First-principles data

r2SCAN+rVV10 predicts that a neutral missing arsenic atom (VAs) (site 1 of 2) in ordered AlAs0.8Sb0.2 in #44 (supercell of 30 atoms) (remark: doubtful: the moment doesn't fit the electron count, so bands are partly filled on this k-mesh) has a M_tot per cell of 0.889 Bohr magnetons and a highest spin magnetic moment among all atomic sites of 0.105 Bohr magnetons.

LDA predicts that a (100)-oriented HfNiGe2 surface in #31 (7.8 Å thick) has a work function φ of 4.3 eV.

HSE12 predicts that the (100) surface of Y2Zn2Al in P4/mbm (6.9 Å film) has a near-Fermi-level density of states (DOS, window half-width ≈ 0.2 eV) of 0.603 states/eV per atom.

r2SCAN+SOC gives antimony incorporated on the aluminum sublattice (SbAl) in khatyrkite (Al2Cu) (Sb doping level: 25%) a near-Fermi-level density of states (DOS, window half-width ≈ 0.4 eV) of 0.291 states/eV per atom.

vdW-DF2 gives molybdenum incorporated on the phosphorus sublattice (MoP) in Cu3PSe4 in #31 (substituted fraction x = 1/4) a M_tot per cell of 0.944 Bohr magnetons and a highest spin magnetic moment among all atomic sites of 0.777 Bohr magnetons.

SCAN+rVV10 gives a (001)-oriented CoAsTe surface in #198 (5.9 Å thick) (remark: doubtful: it includes the strain energy of another functional's geometry) a surface energy of 1.0 J/m^2.

rev-vdW-DF2 gives bromine incorporated on the oxygen sublattice (BrO) (4-fold site) in orthorhombic Cd2SnO4 (substituted fraction x = 1/16) (remark: doubtful: it includes the strain energy of another functional's geometry) a substitution energy of 3.0 eV.

GGA-PBEsol gives the (100) surface of Cu3Ge in I4/mmm (7.3 Å film) a surface energy of 1.4 J/m^2.

LDA predicts that SnSi2Ge3C2 in #25 has a near-Fermi-level density of states (DOS, window half-width ≈ 0.4 eV) of 0.288 states/eV per atom.

HSE gives a (010)-oriented MnPdTe4 surface in #12 (8.0 Å thick) a work function φ of 4.8 eV.

r²SCAN predicts that lead incorporated on the titanium sublattice (PbTi) in TiSi2 in #153 (substituted fraction x = 1/9) has a substitution energy of 5.3 eV.

GGA-PBEsol predicts that CoNiSi in #62 has a ΔE_f of -0.6 eV/atom.

revTPSS predicts that antimony incorporated on the zinc sublattice (SbZn) (next to 4 S) in Zn3S2Se in #157 (Sb doping level: 16.7%) (remark: doubtful: the cells may be in different spin or electronic states, so their differences needn't come from the stated change) has a M_tot per cell of 0.500 Bohr magnetons and a highest spin magnetic moment among all atomic sites of 0.165 Bohr magnetons.

LDA predicts that lead incorporated on the scandium sublattice (PbSc) (3-fold site) in Sc2Ge3S3Te3 in #160 (substituted fraction x = 1/6) has a near-Fermi-level density of states (DOS, window half-width ≈ 0.4 eV) of 0.172 states/eV per atom.

r2SCAN+SOC predicts that a (101)-oriented CaRhSi surface in #129 (14.0 Å thick) has a work function φ of 4.2 eV.

GGA-PBEsol predicts that a neutral Ir-on-Bi antisite in IrAgBi2O8 in P2/m (24-atom cell, from the pure elements) has a defect formation energy of 1.1 eV.

HSE12s gives a (110)-oriented Sc3Au2Cu surface in #123 (7.0 Å thick) a work function φ of 3.6 eV.

r2SCAN+D3(BJ) gives a (10-11)-oriented La4Ga2Al surface in #166 (13.3 Å thick) a calculated energy band gap of 0.0 eV.

HSE12 predicts that a (11-20)-oriented BaSnO3 surface in #148 (8.5 Å thick) has a calculated minimum direct band gap of 4.403 eV. As measured, bulk BaSnO3 (cubic perovskite, Pm-3m) has a smallest direct gap of 3.57 eV (single crystal, 300 K, STEM-EELS).

MACE-MPA-0 (machine-learned potential) gives YCuSb2 in P4/nmm a ΔE_f of -0.6 eV/atom.

DD-RSH-CAM gives a neutral Si vacancy (site 2 of 2) in SiO2 in Pmma (36-atom cell) (remark: doubtful) a calculated widest band gap in the vicinity of the Fermi level of 8.760 eV. In experiments on undoped SiO2 (amorphous, fused silica), the band gap is 9.0 eV (298 K).

LDA gives a (11-20)-oriented CaAlAsO surface in #186 (3.9 Å thick) a valence band maximum below the vacuum level of 4.9 eV.

HSE predicts that titanium incorporated on the hafnium sublattice (TiHf) in CuInHfO4 in #26 (substituted fraction x = 1/4) has a near-Fermi-level density of states (DOS, window half-width ≈ 0.4 eV) of 0.060 states/eV per atom, a spin polarization P close to the Fermi level of -55.03 %, a M_tot per cell of 0.389 Bohr magnetons and a highest spin magnetic moment among all atomic sites of 0.160 Bohr magnetons.

HSE predicts that a (010)-oriented NaCa3Bi2H surface in #71 (9.4 Å thick) has a valence band maximum below the vacuum level of 3.0 eV.

PET-OMat-S (machine-learned potential) predicts that HfZrCoSi2 in #119 has a ΔE_f of -0.5 eV/atom.

HSE gives a (10-10)-oriented K2HfH6 surface in #189 (10.9 Å thick) a surface energy of 0.4 J/m^2.

r2SCAN+rVV10 predicts that copper incorporated on the germanium sublattice (CuGe) in Y2GeO5 in #15 (substituted fraction x = 1/4) has a substitution energy of 6.3 eV.

HISS gives the neutral oxygen self-interstitial (O_i) in Ba2CuTeO6 in #139 (supercell of 30 atoms) a M_tot per cell of 3 Bohr magnetons and a highest spin magnetic moment among all atomic sites of 0.836 Bohr magnetons.

r²SCAN gives Ge substituting for Ga in Ir2Ni5Ga in Fmmm (1 in 4) an a of 5.173 Å, a lattice constant b of 7.119 Å, a lattice parameter c of 10.29 Å, an average distance from the impurity site to the 12 nearest atoms of 2.559 Å and a volume change per atom of -0.006 %.

PET-MAD-S 1.6 (machine-learned potential) predicts that ScIn2N3 in #156 has a ΔE_f of -0.7 eV/atom.

HSE06+D3(BJ) gives chlorine incorporated on the oxygen sublattice (ClO) (site 3 of 3) in GeS2O8 in #12 (substituted fraction x = 1/24) a calculated widest band gap in the vicinity of the Fermi level of 2.244 eV, a calculated electronic gap between occupied and empty levels of 1.787 eV, a M_tot per cell of 1 Bohr magnetons and a highest spin magnetic moment among all atomic sites of 0.266 Bohr magnetons.

HSE predicts that gold incorporated on the zinc sublattice (AuZn) (4-fold site) in La2ScZn3Ga4 in #21 (substituted fraction x = 1/9) has a substitution energy of -0.7 eV.